{"compound": "iron selenide", "space_group": "No. 129", "lab value": "volume 19.66 Å³/atom (295 K, diffraction)", "method": "rev-vdW-DF2", "remark": "doubtful", "V/N [Å³/atom]": 18.1}
{"compound": "double perovskite cesium silver indium bromide", "space_group": "No. 225", "system": "external pressure of 4.5 GPa", "method": "PBEsol", "V/N [Å³/atom]": 29.0}